Computed values

ZnWO4 [P2/c] / r2SCAN / electronic permittivity by r2SCAN: 4.91
Li3H3O2 [P2_1/m] / r2SCAN+D4 / mean electron effective mass: 0.84 electron masses
LaBeON [I212121] / r2SCAN / volume: 12.0 Å³ per atom
thallium nickel oxide TlNiO3 [P2_1/c] / r2SCAN+U / largest atomic moment: 1.55 μB / magnetisation: 0.22 T / lead of parallel spins over the best other order: 18 meV per magnetic atom
Li4MgTiAl2 intermetallic [R-3m] / r2SCAN / net magnetic moment: 0.00 μB per atom
GaAl2AsS3 [Cm] / r2SCAN+rVV10 with independent particles and HSE06's gap, where absorption reaches 1 per μm (remark: by direct transitions alone, 0.68 eV above the indirect gap) / photon energy at which absorption reaches 1 per μm: 2.77 eV
CdIn2S4 [I-4] / r2SCAN / net magnetic moment: 0.00 μB per atom
NbTaS2Cl2 [Pm] / Boltzmann equation in r2SCAN+rVV10 / mean lattice thermal conductivity at 300 K by the Boltzmann equation in r2SCAN: 33.94 W/(m K) / lattice thermal conductivity in its worst direction at 300 K by the Boltzmann equation in r2SCAN: 2.45 W/(m K) / share of the lattice thermal conductivity that is tunnelling between modes at 300 K by the Boltzmann equation in r2SCAN: 0.0 %
mercury niobium sulfide Hg4Nb3S6 [P-62m] / r2SCAN+rVV10 / width of the hyperbolic range of photon energy: 0.00 eV / chroma C*: 13 / lightness L*: 65 / redness a*: 10 / yellowness b*: -9 / least plasma energy over polarisations: 1.89 eV
KLiZnS2 [I-4m2] / r2SCAN / density-of-states mass of the electrons: 0.29 mₑ / electron mass in the lightest direction: 0.27 mₑ / electron mass in the heaviest direction: 0.36 mₑ / electrons' distance to the next band at their edge: 1.30 eV / density-of-states mass of the holes: 4.72 mₑ / hole mass in the lightest direction: 0.88 mₑ
Ca3SrSb2O [Imm2] / r2SCAN (remark: without LO-TO splitting) / highest zone-center phonon frequency: 373 cm⁻¹
potassium platinum phosphide KPtP [P2_13] / PBEsol / resistivity at 300 K of a square wire 8 nm wide: 64.6 μΩ cm
sodium gold antimonide Na2AuSb [Cmcm] / PET-OMAD / rise of pressure for each kelvin at fixed volume and 300 K by a learned potential: 2.22 MPa/K
strontium titanium chloride SrTiCl6 [P1], gap: HSE06 / the Bethe-Salpeter equation (on r2SCAN's bands) / binding energy of the lowest singlet exciton by the Bethe-Salpeter equation: 1.626 eV / height of the first bright exciton above the lowest singlet: 385 meV / total oscillator strength of the first bright exciton: 0.13 per nm³ / best-polarised oscillator strength of the first bright exciton: 0.4 per nm³ / height of the lowest singlet exciton above the lowest triplet: 187.9 meV
wolframite-type VFeO4 / r2SCAN+U / net magnetic moment: 0.00 μB per atom
RbOs2P2 [I4/mmm] / r2SCAN / phonon-limited resistivity at 300 K along the best direction: 13.88 μΩ cm / ratio of the highest to the lowest resistivity by direction: 6.59 / phonon-limited resistivity at 77 K by Ziman's formula in r2SCAN: 2.59 μΩ cm / rise of the phonon-limited resistivity with temperature at 300 K in r2SCAN: 0.391 % per K / Drude lifetime of the electrons at 300 K in r2SCAN: 18.2 fs / plasma energy in r2SCAN: 3.73 eV
LiInS2 [Pmc21] / G0W0@r2SCAN (with r2SCAN's spin-orbit coupling added) / theoretical least direct gap by G0W0 with spin-orbit coupling: 3.62 eV / theoretical excess of the least direct gap over the band gap by G0W0 with spin-orbit coupling: 0.00 eV
lithium cobalt oxide LiCoO2 [P6_3/mmc] / r2SCAN+U / volume: 8.2 Å³ per atom [lab value: LiCoO2 (R-3m): volume 8.06 Å³/atom (diffraction)]
magnesium copper arsenide MgCuAs [P4/nmm] / HSE06 / formation energy: -0.47 eV per atom
KGe2H [P3m1] / r2SCAN / volume: 21.7 Å³ per atom
Ta2Rb3NCl10 [I4/mmm] / r2SCAN+rVV10 / formation energy: -1.95 eV per atom
cesium copper sulfide CsCu4S3 [P4/mmm] / r2SCAN / density: 5.31 g/cm³ / energy above competing phases: 9 meV/atom / cohesive energy: 3.67 eV/atom / states at Fermi level: 0.49 per eV per atom
mercury aluminum chloride HgAlCl4 [P-1] / r2SCAN+D4 / formation energy: -1.47 eV per atom
cotunnite (PbCl2), temperature: 300, carriers: holes, doping: 19 / phonons at Γ and the response to a field (r2SCAN+rVV10) / static permittivity, as AMSET was given it: 31.7 / polar phonon's effective energy: 23 meV